DFT results

According to HLE16, ZnHgS₂ (space group Pna2₁) has an electron effective mass of 0.22 m_e.
According to r²SCAN, Zn₄MgSe₂Te₃ (space group R3m) (uniaxial strain ∥ [11̄00]: +2%) (remark: without LO-TO splitting) has a highest zone-center phonon of 300 cm-1.
According to LDA (VWN), AlIrBe₄ (space group F4̄3m) has a hole mass (harmonic mean over directions) of 0.291 m_e.
According to r²SCAN, TiHf₂Se₄Te₂ (space group P3m1) (remark: doubtful: it includes the strain energy of another functional's geometry) has a formation energy of -1.28 eV/atom.
According to r²SCAN, Zn₆AuPd₂ (space group P6̄2m) has a lattice constant a of 7.387 Å, a lattice constant c of 2.798 Å, a density of 10.07 g/cm³ and a mean distance to the nearest neighbour of 2.625 Å.
According to PBEsol, Pt₄Ir₅CoGd₂ (space group Immm) has a formation energy of -0.43 eV/atom.
At the HSE06 level, ZrKRb₂OF₅ (space group I4mm) shows a volume of 19.7 Å³/atom.
At the r2SCAN+D3(BJ) level, NbLi₃SeTe₃ (space group R3m) shows a calculated smallest direct gap of 0.662 eV.
At the rVV10+SOC level, SiGe (space group P3m1) (remark: without LO-TO splitting) shows a highest zone-center phonon of 393 cm-1. When Si0.5Ge0.5 (diamond-type random alloy, Fd-3m) is measured, the highest zone-centre phonon is 490 cm⁻¹ (film, 300 K, Raman scattering).
At the PBEsol level, Ag2Li2ZrO4 (space group C2/m) shows a calculated band gap of 0.89 eV.
According to LDA, AlAg₃Sr₂ (space group Cm) has a volume of 23.4 Å³/atom.
According to vdW-DF2, Mo₃S₅Se (space group R3) has a formation energy of -0.75 eV/atom.
At the HSE06 level, B2CS (space group I-42d) shows an electron effective mass of 0.35 m_e.
According to r²SCAN, YLaAg₄ (space group F4̄3m) has a formation energy of -0.16 eV/atom.
According to PBEsol, SnAg₂MgS₄ (space group P4̄2m) has an elastic constant C13 of 54.39 GPa, an elastic constant C33 of 74.42 GPa, an elastic constant C44 of 22.44 GPa, a Poisson's ratio (Hill average) of 0.382, a longitudinal speed of sound in a polycrystal of 4.333 km/s and a transverse speed of sound in a polycrystal of 1.896 km/s.
According to optB88-vdW, AlAg₂Li (space group Fm3̄m) has a density of states within about 0.2 eV of the Fermi level of 0.277 states/eV per atom and a mean Fermi velocity of 12.02 10⁵ m/s.